Calculated properties

* CrMoN2 [P-3m1]: r2SCAN average volume per atom 9.1 Å³ per atom
* Fe2CoMn [P4/mmm]: PET-OMat-S (machine-learned potential) formation energy 0.03 eV atom⁻¹
* GaAlO3 [Cm], -2.25% biaxial strain in the (100) plane: PBEsol unit cell dimension a 12.34 Å, b 2.916 Å, lattice parameter c 5.594 Å, calculated density 4.899 g/cm3, avg. NN distance rNN 1.817 Å, shortest Ga–X distance (X in the first shell) 1.813 Å
* boron phosphide [Fmm2]: optB88-vdW average volume per atom 16.7 Å³ per atom; vs experimental value: BP (F-43m): volume = 11.68 Å³/atom (diffraction)
* anatase-type ZrO2 [I41/amd], +1.5% uniaxial strain along [001]: PBEsol ⟨ε⊥⟩ -0.489 %
* Ga2NP [P-6m2]: r2SCAN+D4 average volume per atom 17.5 Å³ per atom
* zirconium orthosilicate [F-43m], (110) in-plane biaxial strain of -0.5%: SevenNet-0 (machine-learned potential) average volume per atom 23.9 Å³ per atom; vs experimental value: unstrained ZrSiO4 (I41/amd): volume = 10.97 Å³/atom (diffraction)
* Tl2MnNb6O18 [P-3m1]: r2SCAN magnetic moment 0.11 Bohr magnetons per atom
* zinc-blende mercuric selenide [F-43m], (111) in-plane biaxial strain of -2.4%: r2SCAN+rVV10 average volume per atom 28.5 Å³ per atom; vs experimental value: unstrained HgSe (F-43m): volume = 28.07 Å³/atom (diffraction)
* PtAgCuAl [Pmmm]: r2SCAN average volume per atom 14.4 Å³ per atom
* lanthanum yttrium oxide [P3m1], uniaxially strained by +1.5% along [0001]: PBE (remark: doubtful) directional harmonic mean hole mass ⟨1/mh*⟩⁻¹ 1.171 mₑ
* Ba3Mn2S8 [R-3m]: PBEsol (remark: not the ground state) calculated density 4.128 g/cm3, avg. NN distance rNN 2.316 Å, unit cell dimension a 6.456 Å, lattice parameter c 26.02 Å, average distance from the S site to its first coordination shell 2.079 Å
* α-V2O5 [Pmmn], +0.5% biaxial strain in the (100) plane: PBEsol directional harmonic mean hole mass ⟨1/mh*⟩⁻¹ 3.066 mₑ, strain-induced change in total energy 0.131 meV atom⁻¹, average in-plane stress (tensile positive) 0.508 GPa
* Co2NCl [P-4m2]: PBE elastic stiffness constant C44 10.40 GPa, Poisson's ratio (Voigt–Reuss–Hill average) 0.377, longitudinal wave velocity of the polycrystalline aggregate 5.116 km s⁻¹, S-wave velocity of the polycrystalline material 2.273 km s⁻¹, Debye temperature from elastic wave velocities 325.5 K
* ordered Sn0.75Ge0.25O [C2/m]: GLLB-SC directional harmonic mean hole mass ⟨1/mh*⟩⁻¹ 1.243 mₑ
* ordered Cd0.5Zn0.5S [P-4m2], pressurized to 3 GPa: PBE+D3 directional harmonic mean hole mass ⟨1/mh*⟩⁻¹ 0.327 mₑ
* ZrWC2 [P-6m2], (0001) in-plane biaxial strain of -1.2%: PBEsol average volume per atom 11.3 Å³ per atom
* beta-silicon nitride, (0001) in-plane biaxial strain of -2.4%: r2SCAN average volume per atom 10.0 Å³ per atom; vs experimental value: unstrained Si3N4 (P63/m): volume = 10.39 Å³/atom (150 K, diffraction)
* NbMo2 [P-3m1], +3.6% equibiaxial strain in (0001), other strain components zero: r2SCAN frequency of the lowest Γ-point optical mode (negative values denote imaginary frequencies) 177.9 cm^-1
* WPtS4 [P-6m2], (0001) in-plane biaxial strain of +2%: PBE+D3(BJ) unit cell dimension a 3.310 Å, lattice parameter c 11.71 Å, calculated density 7.576 g/cm3, avg. NN distance rNN 2.430 Å, shortest W–X distance (X in the first shell) 2.444 Å, largest W–ligand distance in the first coordination shell 2.444 Å
* MgSn5O6 [P4mm], +1.5% biaxial strain in the (001) plane: CHGNet 0.3.0+D3(BJ) (machine-learned potential) average volume per atom 16.8 Å³ per atom
* ReMoS2Se2 [P3m1]: PBE+D3(BJ) formation energy -0.54 eV atom⁻¹
* ordered Sn0.5Ge0.5S [Pmn21], pressurized to 4 GPa: GW (G₀W₀@PBE) computed direct band gap 1.339 eV
* simple cubic antimony, pressurized to 1 GPa: PBE average volume per atom 29.6 Å³ per atom; vs experimental value: Sb (Pm-3m) at ambient pressure: volume = 31.55 Å³/atom (diffraction)